Q: What does DFT (r2SCAN) give for FeIr6Al (P4/mmm) (spins parallel) (remark: doubtful)?
A: The total magnetic moment per atom is 0.39 μ_B/atom.

Q: What does DFT-PBEsol give for PdIn (Pm-3m) (+1.5% biaxial strain in the (111) plane) (remark: doubtful)?
A: The E_strain is 3.981 meV/atom.

Task: estimate the MACE-MPA-0 (machine-learned potential) result for BaCaAsH (P63mc).
Answer: compression modulus 32 GPa

Task: estimate the hybrid DFT (HSE06) result for Al2 F8 Hf1 (C2/m, no. 12) (+2% biaxial strain parallel to (010)).
Answer: calculated VBM–CBM gap 3.99 eV

Q: What does DFT-PBEsol give for Sr2PtI (P21/m)?
A: The a-axis lattice constant is 6.254 Å, the b is 4.473 Å, the cell length c is 9.185 Å, the theoretical density is 6.534 g/cm^3, the mean nearest-neighbour distance is 3.112 Å and the interaxial angle β in the conventional cell is 100.4 degrees.

Q: What does hybrid DFT (HSE06) give for ordered Ag2Si0.5Ge0.5S3 (P1, no. 1) (remark: doubtful)?
A: The direction-averaged hole mass m_h (harmonic mean) is 0.851 m0.

Task: estimate the rMS-RPBEl result for Bi1 Na1 O6 Pb1 Ti1 (F-43m, no. 216).
Answer: ΔE_f -1.47 eV per atom

Task: estimate the DFT-PBEsol result for Co3 Fe2 Ga1 (Cmmm, no. 65).
Answer: volume 11.3 Å^3/atom

Q: What does DFT (r2SCAN) give for ordered In0.5Al0.5Sb (P3m1, no. 156)?
A: The direction-averaged hole mass m_h (harmonic mean) is 0.141 m0.

Q: What does MS1 give for Cu6 Ge1 Pd1 (P-6m2, no. 187)?
A: The DOS near E_F (about ±0.2 eV) is 0.286 states/eV per atom.

Q: What does DFT-PBEsol give for ordered Mg0.125Cd0.75Zn0.125S (P-42m, no. 111)?
A: The direction-averaged hole mass m_h (harmonic mean) is 0.352 m0.

Q: What does MS-PBEl give for ordered Ti2Sn0.5Si0.5C (P-6m2, no. 187)?
A: The DOS near E_F (about ±0.2 eV) is 0.397 states/eV per atom.

Task: estimate the DFT-PBEsol result for ordered In1.5Al0.5O3 (Cmc2_1, no. 36).
Answer: compression modulus 161 GPa

Q: What does PBEsol+SOC give for Ho1 I1 O4 Sb2 (P4/mmm, no. 123)?
A: The total magnetic moment per atom is 0.48 μ_B/atom.

Task: estimate the DFT (LDA) result for Na2 Pd1 S2 (Cmc2_1, no. 36).
Answer: calculated E_g^dir 1.350 eV

Q: What does GW (G₀W₀@PBEsol) give for O5 Pd1 S2 (C2/c, no. 15)?
A: The calculated VBM–CBM gap is 2.42 eV.

Task: estimate the DFT-PBEsol result for Cr2 Ga2 Y1 (I4/mmm, no. 139).
Answer: ΔE_f -0.16 eV per atom

Task: estimate the rigid-ion Morse (force field) result for Ba1 Mg3 O6 Sr2 (C2, no. 5).
Answer: volume 16.2 Å^3/atom

Q: What does DFT (r2SCAN) give for RhSn2 (Fddd)?
A: The DOS near E_F (about ±0.4 eV) is 0.421 states/eV per atom.

Q: What does TASK give for F1 Ga1 Se1 (P6_3mc, no. 186)?
A: The calculated VBM–CBM gap is 1.63 eV.

When C6H8N2 (P21/c) is measured, the volume is 9.10 Å³/atom (20 K, diffraction).
Task: estimate the rVV10 result for C6H8N2 (P21/c).
Answer: volume 8.6 Å^3/atom

Measurements on ZnS (F-43m) find a Young's modulus of 74 GPa (polycrystal, CVD, treated at high temperature and pressure). Measurements on ZnS (phase not stated) find a hole mass of 0.59 m_e. Measurements on ZnS (β, F-43m) find a shear modulus of 31.2 GPa.
Task: estimate the DFT-PBEsol result for 9R-zinc monosulfide (R3m, no. 160).
Answer: direction-averaged hole mass m_h (harmonic mean) 0.430 m0, G_VRH 34.32 GPa, Young's modulus (Voigt–Reuss–Hill average) 89.89 GPa, elastic modulus C11 127.9 GPa and elastic modulus C12 59.56 GPa

Task: estimate the DFT (r2SCAN) result for Ag2 O4 Pb1 Sn1 (P-6m2, no. 187) (under 6 GPa pressure).
Answer: a-axis lattice constant 3.864 Å, cell length c 9.798 Å, theoretical density 7.939 g/cm^3, mean nearest-neighbour distance 2.134 Å, minimum distance from Sn to its nearest neighbors 1.936 Å and distance from tin to the furthest atom in its first coordination sphere 1.936 Å

Task: estimate the hybrid DFT (HSE06) result for W2RuNi2Si4 (P3m1).
Answer: DOS near E_F (about ±0.2 eV) 0.310 states/eV per atom